First-principles data

1. MgCrO4 in Cmcm: r²SCAN+U volume 12.1 Å³ per atom [experiment: volume 11.78 Å³/atom (diffraction)]
2. tetragonal KInBr2 in P4/mmm: r²SCAN volume 36.1 Å³ per atom